- beta-germanium(IV) nitride, shear strain of +1.2% between the [1-100] and [11-20] directions: GGA-PBEsol (remark: without LO-TO splitting) maximum zone-center phonon frequency (no LO-TO splitting) 890 cm⁻¹; vs experiment: unstrained Ge3N4 (Fd-3m): highest zone-centre phonon = 856 cm⁻¹ (powder, Raman spectroscopy)
- ordered CuIn0.5Ga0.5S2 (I-42m): PET-OMat-S (machine-learned potential) (remark: without LO-TO splitting) maximum zone-center phonon frequency (no LO-TO splitting) 339 cm⁻¹